DFT results

When InB3P2Sb2 [#5] is calculated with PBEsol+D3(BJ) (remark: doubtful: the gap is so narrow that the bands may be crossed or inverted), the theoretical direct band gap is 0.072 eV. When LaOsSi3 [#107] (-2% (001) biaxial strain) is calculated with PBEsol, the atomic volume is 17 Å3/atom. When MnGaGe [#129] (-3.6% (100) biaxial strain) is calculated with rVV10, the theoretical bandgap is 0.0 eV. We ran HSE06 on Tl3BiSe4 [#139] and found that its atomic volume is 28 Å3/atom. We ran mBEEF on InAlSe2 [#9] and found that its formation energy per atom is -0.7 eV per atom. We ran r2SCAN on CaGeF6 [#225] and found that its electron band mass is 0.67 m0. When BaMg2As2O8 [#148] is calculated with SevenNet-l3i5 (machine-learned potential), the Voigt–Reuss–Hill shear modulus is 40.54 GPa, the VRH Young's modulus is 99.07 GPa, the elastic stiffness c11 is 164.4 GPa, the elastic stiffness c12 is 56.66 GPa, the elastic stiffness c13 is 31.15 GPa and the elastic stiffness c33 is 55.14 GPa. When CdZn4Te5 [P3m1] (+1% biaxial strain in the (0001) plane) is calculated with DD-RSH-CAM, the theoretical direct band gap is 2.176 eV. We ran LDA on TeBr3 [#8] (external pressure of 2 GPa) and found that its atomic volume is 28 Å3/atom. When InGaSe2 [#160] is calculated with TASK, the electronic DOS in a window of about ±0.2 eV centered on the Fermi energy is 0.213 states/eV per atom and the average band velocity magnitude at EF is 6.382 10⁵ m/s. We ran SevenNet-l3i5 (machine-learned potential) on Ti3C2N [#139] and found that its atomic volume is 10 Å3/atom. When Ni4InSb [#12] is calculated with HSE06, the K0 is 153 GPa. When Sc2CaSnO6 [#146] is calculated with PBEsol, the atomic volume is 12 Å3/atom. When Y2AgP2O [#12] is calculated with HSE06, the theoretical direct band gap is 0.424 eV and the hole conductivity effective mass (directional harmonic mean) is 0.380 m0. We ran PET-OMAD-S+D3(BJ) (machine-learned potential) on Al2B3N5 [#44] and found that its atomic volume is 7 Å3/atom. When CaGeN [#129] is calculated with LDA, the electronic DOS in a window of about ±0.2 eV centered on the Fermi energy is 0.165 states/eV per atom. When NaH3N3C3O3Cl [#160] (-2.25% (0001) biaxial strain) is calculated with r2SCAN, the atomic volume is 13 Å3/atom. We ran HSE06 on BaSrAl4S4Se4 [#21] and found that its mean Sr–neighbor distance (8 nearest neighbors) is 3.244 angstrom. We ran PBEsol on CsNa2SbS4 [#121] and found that its hole conductivity effective mass (directional harmonic mean) is 4.890 m0, its Voigt–Reuss–Hill shear modulus is 9.07 GPa, its VRH Young's modulus is 23.80 GPa, its elastic stiffness c11 is 44.18 GPa, its elastic stiffness c12 is 19.69 GPa and its elastic stiffness c13 is 12.51 GPa. We ran PBEsol on AgCuCdSiTe4 [#82] (remark: without LO-TO splitting) and found that its highest phonon wavenumber at q = 0 (without LO–TO splitting) is 343 cm^-1. We ran optPBE-vdW on Ta2NbWMo2 [#65] and found that its electronic DOS in a window of about ±0.2 eV centered on the Fermi energy is 0.674 states/eV per atom. When CuAlSe2 [R3m] is calculated with LDA, the atomic volume is 21 Å3/atom. In the lab, CuAlSe2 (I-42d) shows a volume of 21.54 Å³/atom (diffraction). We ran r2SCAN on D022 MoNi3 [I4/mmm] and found that its room-temperature resistivity is 20 micro-ohm cm. We ran PET-OMAD-S (machine-learned potential) on TaMn [#221] and found that its atomic volume is 14 Å3/atom. We ran PBEsol on In2B5N6P [#160] and found that its formation energy per atom is -0.1 eV per atom. When KC2N2Br [C2/m] is calculated with r2SCAN, the max. Γ phonon freq. (computed cell) is 2187 cm^-1. We ran r2SCAN-L on RuGe2 [#140] and found that its electronic DOS in a window of about ±0.4 eV centered on the Fermi energy is 0.535 states/eV per atom. When Ge2N2O [#36] is calculated with r2SCAN, the lattice parameter a is 9.330 angstrom, the cell parameter along the b axis is 5.775 angstrom, the unit cell dimension c is 5.124 angstrom, the mass per unit volume is 4.554 g/cm³, the average nearest-neighbor distance is 1.784 angstrom and the smallest first-neighbour distance of germanium is 1.758 angstrom. In experiments on it, a = 9.312, b = 5.755, c = 5.105 Å (time-of-flight neutron diffraction, on the paper's own axes). We ran HSE06 on TaTi2SiC4 [#156] (uniaxially strained by -1.6% along [0001]) (remark: without LO-TO splitting) and found that its highest phonon wavenumber at q = 0 (without LO–TO splitting) is 783 cm^-1. We ran PBEsol on NiInAs [#129] and found that its out-of-plane (c-axis) ρλ product is 12.13 10⁻¹⁶ Ω m². When L12-ordered CrPt3 (+1.5% (110) biaxial strain) is calculated with PBEsol, the net magnetization is 0.7 μ_B/atom. Measurements on unstrained Cr0.25Pt0.75 (Pm-3m) find a saturation moment per atom of 0.63 μB (spontaneous magnetization). When Sn2Ge2STe3 [#160] is calculated with PBEsol, the atomic volume is 27 Å3/atom.